{"formula": "Lu1 O7 Sc1 Si2", "sg": "C2/c, #15", "xc": "r2SCAN meta-GGA", "E_form [eV per atom]": -3.49}
{"formula": "C2 Hf1 Si1", "sg": "P3m1, #156", "xc": "PET-MAD-S 1.6 (machine-learned potential)", "elastic tensor component C44 [GPa]": 35.44, "isotropic Poisson ratio (VRH)": 0.313}
{"formula": "Al6 C10 Hf3 V3", "sg": "P-3m1, #164", "xc": "GGA-PBEsol", "E_form [eV per atom]": -0.37}
{"formula": "Co1 Mo1 Si2 Zr1", "sg": "I-4m2, #119", "xc": "MACE-MPA-0 (machine-learned potential)", "min. optical phonon freq. at Γ (imag. as negative) [cm-1]": 107.1}
{"formula": "Ir6 Mo1 Ti5", "sg": "Pm, #6", "case": "+0.75% biaxial strain parallel to (010)", "xc": "GGA-PBEsol", "a-axis lattice constant [Å]": 5.448, "lattice constant b [Å]": 4.403, "c-axis lattice parameter [Å]": 7.476, "mass density [g/cc]": 13.91, "mean NN distance [Å]": 2.612, "min. Mo–1NN distance [Å]": 2.611}
{"formula": "Tl3VF8", "sg": "Cmcm", "xc": "PBE+U", "cell volume per atom [Å3/atom]": 21.6}
{"formula": "Pd2 Pt1 Si4 V1", "sg": "Pm, #6", "xc": "GGA-PBE", "computed band-gap energy [eV]": 0.00}
{"formula": "Mg2ZnO3", "sg": "P-3m1", "case": "-1.2% uniaxial strain along [0001]", "xc": "GGA-PBE", "E(ε) − E(0) [meV atom⁻¹]": 1.326, "uniaxial stress σ (positive in tension) [GPa]": -3.370}
{"formula": "wurtzite CdTe", "observed": "CdTe (F-43m): shear modulus 13.9 GPa (polycrystal), Young's modulus 37.3 GPa", "xc": "MACE-MPA-0 (machine-learned potential)", "Hill shear modulus [GPa]": 11.72, "E_VRH [GPa]": 31.44, "elastic tensor component C11 [GPa]": 49.77, "elastic tensor component C12 [GPa]": 28.59, "elastic tensor component C13 [GPa]": 20.29, "elastic tensor component C33 [GPa]": 60.01}
{"formula": "Hf1 N4 Ti2 Zr1", "sg": "Pmmm, #47", "case": "-0.8% biaxial strain parallel to (010)", "xc": "GGA-PBEsol", "a-axis lattice constant [Å]": 3.084, "lattice constant b [Å]": 4.396, "c-axis lattice parameter [Å]": 6.171, "mass density [g/cc]": 8.367, "mean NN distance [Å]": 2.174, "min. Zr–1NN distance [Å]": 2.198}
{"formula": "antiferrodistortive SrTiO3", "case": "-2% biaxial strain parallel to (001)", "observed": "unstrained SrTiO3 (I4/mcm): volume 11.84 Å³/atom (diffraction)", "xc": "rigid-ion Morse (force field)", "remark": "doubtful", "cell volume per atom [Å3/atom]": 11.8}
{"formula": "Ge2ZrTiO6", "sg": "P4mm", "xc": "revTPSS", "electron band mass [m_e]": 0.42}
{"formula": "Al1 Ga2 In1 Se6", "sg": "R3, #146", "xc": "GGA-PBEsol", "E_form [eV per atom]": -0.52}
{"formula": "Pt3 Sn1 Tl1 Zn3", "sg": "Amm2, #38", "xc": "GGA-PBE", "E_form [eV per atom]": -0.19}
{"formula": "full-Heusler Ni2FeSi", "xc": "GGA-PBE", "computed band-gap energy [eV]": 0.00}
{"formula": "ordered Sn0.5Si0.5O2", "sg": "C2, #5", "xc": "GGA-PBE", "E_form [eV per atom]": -2.04}